Computed values

[PET-OMAD-S (machine-learned potential)] WTaS4 in #187, point defect Vac_S[0] (next to 3 W), 24-atom simulation cell, with respect to the elemental phases (remark: doubtful: it includes the strain energy of another functional's geometry): formation energy E_f = 3.60 eV
[DFT-PBEsol] Pd2Ni3Rh in #123 (remark: doubtful): D(E) averaged from about 0.4 eV below to about 0.4 eV above E_F = 1.545 states/eV per atom, spin polarisation in the vicinity of the Fermi level = -33.48 %
[DFT-r2SCAN] AlBAs2 in #1, point defect Si_As (site 6 of 6), 1 out of 24: lattice parameter a = 3.627 Å, b-axis length = 6.574 Å, lattice parameter c = 9.696 Å, average bond length at the dopant site (4 nearest neighbors) = 2.261 Å, per-atom volume change ΔV/V_0 = -0.399 %
[DFT-r2SCAN] BaPtAuAsSb in P4/nmm: reflectivity at 589 nm = 44.00 %, real refractive index (589 nm) = 2.686, extinction coefficient at 589 nm = 2.366, real refractive index (193 nm) = 1.645, extinction coefficient at 193 nm = 1.955
[HSEsol] AlGaNAs (110) surface in #17, 3.6-Å-thick slab: calculated bandgap energy = 3.02 eV
[DFT-r2SCAN] CrW5Mo3 in #44: formation enthalpy = 0.06 eV/atom
[HISS] SnSrS2 (100) surface in #11, 4.2-Å-thick slab: calculated minimum direct band gap = 3.017 eV
[r2SCAN+D3(BJ)] HfSc2P2 in #127, point defect Cl_P, 1 out of 16: D(E) averaged from about 0.4 eV below to about 0.4 eV above E_F = 0.649 states/eV per atom
[rev-vdW-DF2] CuAu (110) surface in #221, 8.6-Å-thick slab: workfunction = 5.29 eV
[TM] Nb2Ti2BaO6 in #123, point defect O_i[0], 33-atom simulation cell, with respect to the elemental phases (remark: doubtful: it includes the strain energy of another functional's geometry): formation energy E_f = -3.49 eV
[PET-MAD-S 1.6 (machine-learned potential)] Zn4HgMgTe6 in #8, point defect Cu_i[0], 36-atom simulation cell, with respect to the elemental phases: formation energy E_f = 1.06 eV
[DFT-HSE06] ZnCd2SeTe2 in #36: calculated minimum direct band gap = 1.667 eV
[HISS] wurtzite-derived Mg2PN3, point defect Ni_P, 1 out of 6: calculated maximum bandgap in the neighbourhood of the Fermi energy = 3.080 eV, calculated highest occupied to lowest unoccupied eigenvalue gap = 1.772 eV, total spin magnetic moment of the cell = 1 Bohr magnetons, maximum local spin moment = 0.813 Bohr magnetons; vs experiment: undoped Mg2PN3 (Cmc21): band gap = 5.3 eV (powder, N K-edge X-ray emission and absorption spectroscopy)
[HISS] ilmenite-type ZnSnO3 in R-3, (10-11) surface, 13.1 Å film: calculated bandgap energy = 3.91 eV; vs experiment: bulk ZnSnO3 (R-3): band gap = 3.7 eV (powder, optical absorption)
[DFT-HSE06] Cd2Zn3Se2Te3 in Cm, (010) surface, 8.6 Å film: calculated minimum direct band gap = 2.418 eV
[DFT-r2SCAN] double perovskite La2MgGeO6, point defect Zr_La, 1 out of 6: total spin magnetic moment of the cell = 1 Bohr magnetons, maximum local spin moment = 0.469 Bohr magnetons
[DFT-r2SCAN] ordered In0.375Ga0.625Sb in #25, point defect Vac_Sb[0] (site 1 of 6), 32-atom simulation cell, with respect to the elemental phases (remark: doubtful): formation energy E_f = 3.08 eV
[DFT-r2SCAN] AlB2-type MnB2 in P6/mmm, Be substituting for Mn, 1 in 8: lattice parameter a = 2.994 Å, lattice parameter c = 3.017 Å, average bond length at the dopant site (12 nearest neighbors) = 2.267 Å, per-atom volume change ΔV/V_0 = -0.959 %
[DFT-PBEsol] SnPd2Te3Se3 in #8, point defect Pd_Se[0] (next to 3 Pd), calculated in a cell of 27 atoms: average outward relaxation of the first-neighbor shell around the defect = -0.014 Å, maximum host-atom displacement Δr_max = 0.364 Å
[DFT-r2SCAN] BiLa2O2 in #139, point defect Na_La, 1 out of 10: D(E) averaged from about 0.4 eV below to about 0.4 eV above E_F = 0.130 states/eV per atom
[r2SCAN+rVV10] Y4ZnC2Bi in #187, point defect Zr_Y (site 2 of 2), 1 out of 16: D(E) averaged from about 0.4 eV below to about 0.4 eV above E_F = 0.578 states/eV per atom
[HISS] AlZn in #123: D(E) averaged from about 0.4 eV below to about 0.4 eV above E_F = 0.278 states/eV per atom
[DFT-HSE06] ordered K0.25Rb0.75LiTe in #107: electron band mass = 0.25 m₀
[DFT-r2SCAN] Rh2Pt in P-3m1, (0001) surface, 6.6 Å film: D(E) averaged from about 0.2 eV below to about 0.2 eV above E_F = 1.982 states/eV per atom
[DFT-r2SCAN] CuPdBa2N in #123, point defect Cl_N, 1 out of 6: substitutional energy = -0.87 eV
[DFT-HSE06] Ga2InNi2 in #164: calculated bandgap energy = 0.00 eV
[DFT-HSE06] MnSbS2Cl in #62 (remark: not the ground state): net magnetic moment μ = 1.00 μB per atom
[DFT (LDA)] Zr2Ti4C5 in #166: D(E) averaged from about 0.4 eV below to about 0.4 eV above E_F = 0.478 states/eV per atom
[PET-OMat-S (machine-learned potential)] Zr5Mg4 in #139: lowest Γ-point phonon frequency excluding acoustic modes (imaginary reported as negative) = 95.28 cm⁻¹
[DFT-HSE06] Al7Ag2La2Sr in #12, point defect Vac_La[0], calculated in a cell of 36 atoms: D(E) averaged from about 0.4 eV below to about 0.4 eV above E_F = 0.361 states/eV per atom
[PBEsol+DMFT] NbW3Se7Te in P3m1: largest long-lived d-shell local moment in the paramagnetic state = 0.238 Bohr magnetons, largest equal-time local magnetic moment of any d shell = 1.711 Bohr magnetons
[DFT-HSE06] AgPd2V (110) surface in #123, 3.9-Å-thick slab: calculated bandgap energy = 0.00 eV